Computed values

## BaCdO$_{2}$ (#123)
OFR2 results
mean atomic volume: 17 A^3/atom
experimental value: BaCdO2 (Pnma): volume 16.86 Å³/atom (diffraction)

## ordered Sn$_{0.5}$Si$_{0.125}$Ge$_{0.375}$ (#160), +1.5% uniaxial strain along [0001], other dimensions held
optB88-vdW results
DOS within ~0.2 eV of E$_{F}$: 0.115 states/eV per atom